[PBEsol] CoBiS [Pmn21], +2.25% biaxial strain in the (010) plane (remark: without LO-TO splitting): highest-frequency Γ mode without LO–TO splitting = 321 cm-1
[PBEsol] NbNi2Si2 [I4/mmm]: stiffness matrix element C33 = 333.1 GPa, stiffness matrix element C44 = 91.02 GPa, direction-averaged ωp = 3.619 eV, in-plane Drude plasma frequency = 3.213 eV, intraband plasma energy for polarisation parallel to the c axis = 4.317 eV, bulk resistivity × MFP, directional mean = 14.01 10⁻¹⁶ Ω m²
[HSE06] V2Ti2CN [Pm] (remark: doubtful: it includes the strain energy of another functional's geometry): formation energy = -0.97 eV per atom
[Tersoff (force field)] β-BeO: volume = 7.9 Å3/atom; vs measured: volume 6.97 Å³/atom (diffraction)
[LDA] Ni3Sn [P63/mmc], +1.6% biaxial strain in the (10-10) plane: mean density of states in a window of roughly ±0.2 eV centred on EF = 0.595 states/eV per atom, strain energy = 6.661 meV per atom, mean biaxial stress (tension positive) = 5.249 GPa
[r²SCAN0] Ga3AlAs2Sb2 [P3m1]: theoretical smallest valence-to-conduction band gap at the same k-point = 1.045 eV
[HSE06] stannite Cu2CdSnSe4: volume = 24.8 Å3/atom; vs measured: volume 24.26 Å³/atom (diffraction)
[r2SCAN] PbZn3STe3 [R3m]: density ρ = 5.724 g/cc, mean nearest-neighbour (NN) spacing = 2.597 Å, lattice parameter a = 4.228 Å, c = 45.99 Å, ⟨d⟩ from the Pb site to its 4 NNs = 3.123 Å
[HSE06] Cu6InSn [Fm-3m]: mean density of states in a window of roughly ±0.2 eV centred on EF = 0.212 states/eV per atom
[HSE06] Ti4PtZn [Cmmm], in the Hf4PtZn lattice: mean density of states in a window of roughly ±0.2 eV centred on EF = 0.655 states/eV per atom
[optPBE-vdW] Tl2SBr2Cl4 [I4/mmm]: highest Gamma-point phonon wavenumber of the calculated cell = 310.2 cm-1
[MACE-MPA-0 (machine-learned potential)] ZnLa2 [P4/mmm]: bulk modulus K = 36 GPa
[r2SCAN] B1 NbC, +2.25% uniaxial deformation along [111] (remark: without LO-TO splitting): highest-frequency Γ mode without LO–TO splitting = 500 cm-1; vs measured: unstrained NbC (Fm-3m): zone-centre TO phonon 17 THz (zone-centre optical mode, TO and LO not distinguished)
[PBEsol] Mg2CdZnSe4 [I-42m] (remark: without LO-TO splitting): highest-frequency Γ mode without LO–TO splitting = 289 cm-1
[r²SCAN-L] LiBrF2 [R-3m]: formation energy = -1.73 eV per atom
[mBEEF] SrHgIn2Ge [I4mm], -2.4% equibiaxial strain in (110): mean density of states in a window of roughly ±0.2 eV centred on EF = 0.294 states/eV per atom, strain energy = 5.088 meV per atom, mean biaxial stress (tension positive) = -1.377 GPa
[GW (G₀W₀@r²SCAN)] CdIn4P4Se [R3m]: theoretical smallest valence-to-conduction band gap at the same k-point = 1.202 eV
[SG4] Na2HgTe2 [P21/m]: mean density of states in a window of roughly ±0.2 eV centred on EF = 0.274 states/eV per atom
[vdW-DF-cx] NbWSe2Te2 [P-6m2]: mean density of states in a window of roughly ±0.2 eV centred on EF = 0.747 states/eV per atom
[PET-OMAD-S (machine-learned potential)] ordered Hf0.5Zr0.5Pb2 [P-1]: formation energy = -0.01 eV per atom
[PBEsol] HfTaAl2 [Cmmm]: mean density of states in a window of roughly ±0.2 eV centred on EF = 0.571 states/eV per atom, average vF = 4.933 10⁵ m/s, polycrystalline shear modulus in the Voigt-Reuss-Hill approximation = 69.66 GPa, Hill Young's modulus EH = 179.4 GPa, VRH Poisson's ratio = 0.288, longitudinal acoustic velocity (polycrystalline average) = 4.845 km/s
[LDA] Sn2SiGeSe6 [P21] (remark: doubtful: it includes the strain energy of another functional's geometry): mixing energy relative to SnGeSe3 and SnSiSe3 in the P21/c structure = -2.022 meV per atom
[PBEsol] Ti2MoAl [P42/mmc]: formation energy = -0.22 eV per atom
[HSE06] Sc2YGaN4 [C2/m]: lowest Γ-point phonon frequency excluding acoustic modes (imaginary reported as negative) = -90.94 cm-1